DFT-r2SCAN gives Ti$_{2}$Ta$_{2}$AlC$_{3}$ (space group No. 186) a mass per unit volume of 8.75 g/cm^3, a ΔE vs. competing phases of 10 meV/atom, a cohesive energy of 7.29 eV/atom and a DOS at E$_{F}$ of 0.44 per eV per atom.

DFT-r2SCAN gives the (0001) Ta$_{2}$Mo$_{3}$Ni$_{7}$P$_{11}$S$_{2}$ surface (space group No. 156) (no spin) a surface energy of 0.0 J m⁻².

DFT-r2SCAN predicts that CsNa$_{2}$P$_{11}$ (space group No. 155) has a cell volume per atom of 27 Å³ per atom.

RPBE predicts that the (001) CoNi$_{15}$Cu$_{4}$ surface (space group No. 67) has a DFT-RPBE adsorption energy E$_{ads}$ of O of 0.16 eV, an adsorption energy of CO calculated with the RPBE functional of -1.50 eV and a ΔE(*O) − ΔE(*CO) (GGA-RPBE) of 1.66 eV.

DFT-r2SCAN gives Ba2RhH6 (space group I4/mmm) a formation enthalpy of -0.6 eV/atom.

derived from a search for surface states (r2SCAN) gives rock salt strontium oxide (space group No. 225) a semi-local surface gap normalised to the bulk value, E$_{g}$,surf/E$_{g}$,bulk of 79 %.

DFT-r2SCAN gives Sc4Ti3N5 (space group P63/mmc) a cell volume per atom of 12 Å³ per atom.

r2SCAN, against HSE06's band edges predicts that a lithium-site vacancy (VLi) in lithium aluminate (LiAlO$_{2}$) (space group No. 122) has an energy of the defect's acceptor level (E$_{VBM}$ = 0) of 2.42 eV and a depth of the defect's deepest level from the nearer band edge of 2.42 eV.

DFT-r2SCAN gives the (4-23) NaLi$_{4}$Mg$_{4}$Zn$_{5}$BeAl$_{5}$Te$_{20}$ surface (space group No. 1) a surface energy of 0.4 J m⁻².

DFT-r2SCAN gives Th$_{3}$As (space group No. 57) a shear modulus of 30 GPa and a modulus of elasticity of 79 GPa.

r2SCAN+rVV10 predicts that Na$_{4}$AgCl$_{6}$ (space group No. 9) has a max. atomic moment of 0.40 μ_B, a magnetization of 0.00 T and a magnetic energy difference ΔE = E$_{other}$ − E$_{FM}$ (lowest-energy other order) of -2 meV per magnetic atom.

r2SCAN+rVV10 gives CuV3O8 (space group P-1) a net magnetic moment μ of 0.0 μ_B/atom.

r2SCAN+rVV10 gives Y$_{3}$InSe$_{5}$ (space group No. 10) a net magnetic moment μ of 0.0 μ_B/atom.

r2SCAN+rVV10 predicts that NaBa$_{2}$La$_{4}$Ni$_{2}$Zn$_{16}$Si$_{2}$ (space group No. 139) has a shear modulus of 21 GPa and a modulus of elasticity of 54 GPa.

DFT-r2SCAN gives Cs$_{2}$Pt$_{3}$Ge$_{3}$ (space group No. 63) a net magnetic moment μ of 0.0 μ_B/atom.

DFT-r2SCAN gives HfMoSi (space group Pnma) a formation enthalpy of -0.7 eV/atom.

r2SCAN+D4 gives Te$_{3}$SO$_{12}$ (space group No. 4) an energy cost of exfoliation per unit area (ΔE$_{exf}$) of 16.8 meV/Å².

DFT-r2SCAN gives Yb6Cu22Zn (space group R3m) a mass per unit volume of 9.54 g/cm^3, a ΔE vs. competing phases of 32 meV/atom, a cohesive energy of 3.58 eV/atom and a DOS at E$_{F}$ of 0.55 per eV per atom.

DFT-r2SCAN predicts that hafnium digermanide (HfGe$_{2}$) (space group No. 71) has a net magnetic moment μ of 0.0 μ_B/atom.

DFT-HSE06 gives NaAuSc6I12 (space group R-3) a calculated direct gap E$_{g}$^dir of 1.29 eV.

the study of doping limits (r2SCAN+rVV10, against HSE06's band edges) gives AlGeTe (space group P-3m1) a p-type doping limit above the VBM of -0.59 eV and a depth of the n-type pinning level below the bottom of the conduction band of 0.30 eV.

DFT-r2SCAN gives the (100) TaW$_{2}$Mo surface (space group No. 51) a surface energy of 3.3 J m⁻².

DFT-r2SCAN predicts that SmAgS2 (space group Pnma) has a cell volume per atom of 24 Å³ per atom.

Experiment gives Ga2S3 (Cc) a formation enthalpy of -516 kJ/mol (298 K, thermochemical tables). rev-vdW-DF2 predicts that gallium(III) sulfide (Ga$_{2}$S$_{3}$) (space group No. 162) has a formation enthalpy of -0.7 eV/atom.

DFT-HSE06 gives Na$_{2}$NiGa$_{6}$Al$_{20}$O$_{41}$ (space group No. 12) a calculated direct gap E$_{g}$^dir of 4.42 eV, a mass per unit volume of 4.15 g/cm^3 and a ΔE vs. competing phases of 20 meV/atom.

r2SCAN+rVV10 gives Ca$_{6}$Ga$_{2}$As$_{2}$Se$_{5}$ (space group No. 194) a bulk elastic modulus of 57 GPa.

DFT-r2SCAN gives MnCr2C2 (space group Pnma, #62) a cell volume per atom of 9 Å³ per atom.

r2SCAN+rVV10 gives the (01-13) LiCdZnTe$_{3}$ surface (space group No. 164) a surface energy of 0.5 J m⁻².

r2SCAN, Reuss's bound at 300 K gives RbCu$_{2}$Ga$_{3}$O$_{6}$ (space group No. 166) a B$_{R}$ (300 K, r2SCAN) of 142.1 GPa.

DFT-r2SCAN predicts that Sc$_{2}$TiN$_{3}$ (space group No. 164) has a mass per unit volume of 4.68 g/cm^3, a ΔE vs. competing phases of 1 meV/atom, a cohesive energy of 6.62 eV/atom and a DOS at E$_{F}$ of 0.22 per eV per atom.

DFT-r2SCAN gives TaNb2CdP2S2 (space group P-6m2) a bulk elastic modulus of 95 GPa.

r2SCAN+U predicts that Cu$_{2}$Ni$_{2}$Mo$_{3}$O$_{12}$ (space group No. 15) has a shear modulus of 28 GPa and a modulus of elasticity of 73 GPa.